Compound & Space group & System & Functional & Remark & Result & measured \\
\hline
orthorhombic AuIn4 & Ccce & biaxially strained by +2% in the (010) plane & vdW-DF2 & - & mean density of states in a window of roughly ±0.2 eV centred on E_F 0.510 states/eV per atom; average in-plane normal stress (+ tensile, − compressive) 0.636 GPa & - \\
rhombohedral ordered Hg0.2Zn0.8S0.6Se0.4 & R3m & - & Stillinger-Weber (force field) & - & mean atomic volume 22 Å^3/atom & - \\
rhombohedral Li4CoCuIn2 & R3m & - & MACE-MPA-0 (machine-learned potential) & - & mean atomic volume 16 Å^3/atom & - \\
CrN & I4/mmm & +1.2% biaxial strain in the (001) plane & LDA & - & net spin moment 0.0 μB per atom & - \\
trigonal ordered Cd0.5Hg0.5S0.75Se0.25 & P3m1 & - & LDA & - & C44 10.93 GPa; Poisson's ratio from the Hill-averaged bulk and shear moduli 0.405; longitudinal sound velocity v_l (polycrystalline) 3.588 km/s; isotropic aggregate V_S 1.436 km/s; Debye temperature from elastic constants 165.0 K & - \\
cubic Eu3GaO & Pm-3m & - & PBE & - & ΔE_f -1.3 eV atom⁻¹ & - \\
monoclinic ordered Sn0.125Si0.875C & Cm & at 3 gigapascals & r2SCAN & - & computed minimum direct band gap 2.014 eV & - \\
rhombohedral ordered Al0.8Ga0.2N & R3m & - & PET-MAD-S 1.6 (machine-learned potential) & - & ΔE_f -1.4 eV atom⁻¹ & - \\
orthorhombic SnSi5Ge6 & Pmm2 & - & revPBE & doubtful: the gap is so narrow that the bands may be inverted & electron effective mass m* 0.27 m_e & - \\
rock salt HfN & Fm-3m & - & vdW-DF-cx & - & mean atomic volume 12 Å^3/atom & volume 11.53 Å³/atom (diffraction) \\
rhombohedral ordered Cd0.5Zn0.5SnO3 & R3 & biaxially strained by -2.25% in the (10-10) plane & PBEsol & doubtful & orientationally averaged effective hole mass (harmonic average) 2.571 m_e; E_strained − E_unstrained 9.073 meV atom⁻¹ & - \\
SnGeO2 & P4/nmm & +3% biaxial strain in the (001) plane & HSE06@PBE & - & computed energy band gap 1.7 eV & - \\
monoclinic In2S3 & Cc & - & PET-OMat-S (machine-learned potential) & - & mean atomic volume 28 Å^3/atom & In2S3 (R-3c): volume 21.83 Å³/atom (diffraction) \\
monoclinic ZrPtSe4 & P2/m & - & WC & - & computed energy band gap 0.0 eV & - \\
rhombohedral Bi2TeI & R-3m & biaxially strained by -2.4% in the (0001) plane & PBE+D3 & - & E_strained − E_unstrained 6.993 meV atom⁻¹; average in-plane normal stress (+ tensile, − compressive) -1.255 GPa & - \\
wurtzite GaAs & P63mc & - & PBEsol & - & mean atomic volume 23 Å^3/atom & GaAs (F-43m): volume 22.59 Å³/atom (diffraction) \\
orthorhombic ordered Ba0.5Sr0.5ZrO3 & Pmm2 & uniaxial strain ∥ [001]: -2.4% & LDA & - & longest center-to-vertex distance in the Zr coordination polyhedron 2.095 angstrom; average strain perpendicular to the loading direction 0.502 % & - \\
hexagonal YTaSe4 & P-6m2 & at the lattice parameters of InTaSe4 & LDA & - & computed energy band gap 0.0 eV & - \\
pyrite-type HAlO2 & - & - & r2SCAN & - & computed minimum direct band gap 6.452 eV & - \\
orthorhombic TaVO5 & Pmn21 & biaxially strained by +1.5% in the (100) plane & AM05 & - & computed energy band gap 1.7 eV & - \\
4H-SiC & P63mc & initialized in the P63mc phase & GW (G0W0 from PBE) & - & computed minimum direct band gap 4.276 eV & SiC (cubic, F-43m): smallest direct gap 6.0 eV (300 K) \\
AuMnSi & F-43m & - & PBE & - & mean density of states in a window of roughly ±0.2 eV centred on E_F 0.212 states/eV per atom; mean magnitude of the group velocity on the Fermi surface 9.444 10⁵ m/s; spin polarization around the Fermi energy 93.41 %; maximum local spin moment 3.855 μ_B & - \\
trigonal AgInO2 & P3m1 & - & HSE06+D3(BJ) & - & computed energy band gap 0.0 eV & AgInO2 (α, delafossite, R-3m): band gap 1.92 eV \\
hexagonal TaN & P-62m & biaxially strained by +3% in the (0001) plane & WC & doubtful & mean density of states in a window of roughly ±0.2 eV centred on E_F 0.104 states/eV per atom & - \\